At the GGA-PBEsol level, Ge2 Si2 Ta1 W1 in C2/m, #12 shows a density of states within about 0.2 eV of the Fermi energy of 0.259 states/eV per atom, a G$_{H}$ of 156.3 GPa, a Hill-averaged Young's modulus of 369.6 GPa, an orientationally averaged unscreened plasma frequency of 4.299 eV, a ρ × λ (directional average) of 17.35 10⁻¹⁶ Ω m² and a polycrystalline Poisson's ratio ν (Hill average) of 0.182.

When SiO2 (P42/mnm) at ambient pressure is measured, the optical gap is 8.75 eV (single crystal, 290 K, optical absorption threshold). According to WC, pyrite-type silicon(IV) oxide (pressure: 3 GPa) has a calculated minimum direct band gap of 4.632 eV.

At the GGA-PBEsol level, C1 N5 Ta5 V1 in P3m1, #156 shows an electron-phonon resistivity at 300 K of 24.1 μΩ cm.

At the r²SCAN level, Al3 As2 Sb1 in I-4m2, #119 (remark: doubtful) shows a m$_{e}$* of 0.34 m_e.